Within DFT (LDA), CeSb (Fm-3m, cubic) is found to have a mean Fermi velocity of 0.458 10⁵ m/s and a largest spin moment on one atom of 1.097 μB. Experimentally, it has an ordered moment of 2.06 μB (for Ce).
InGaNSb (R3m, rhombohedral) (+2.4% isotropic strain within the (10-10) plane) was studied in DFT-PBEsol (remark: doubtful), where its mean Fermi velocity equals 4.718 10⁵ m/s and its energy relative to the unstrained cell equals 7.312 meV/atom.